Calculated properties

compound; space group; case; method; result; expt.
Ag₂CV₂; #166; -; r²SCAN; energy of formation -0.2 eV/atom; -
wurtzite ZnTe; P63mc; +4.5% uniaxial strain along [0001]; MACE-MPA-0 (machine-learned potential); volume 31 Å³/atom; unstrained ZnTe (P63mc): volume 27.59 Å³/atom (diffraction)
In2AlBN4; I-4; +2% uniaxial strain along [110]; r²SCAN; volume 11 Å³/atom; -
Ir₂Ru; #71; -; BEEF-vdW; "density of states within about 0.2 eV of the Fermi level 0.931 states/eV per atom; mean Fermi velocity 5.593 10⁵ m/s"; -